Simulation summary

With r2SCAN+U, we obtain for Ba3Fe3TaSi2O14 (P321) a Curie-Weiss temperature θ_CW of -118 K. Experimentally, Ba3Fe3TaSi2O14 (P321) has a Curie-Weiss temperature of -160 K (from the magnetic susceptibility).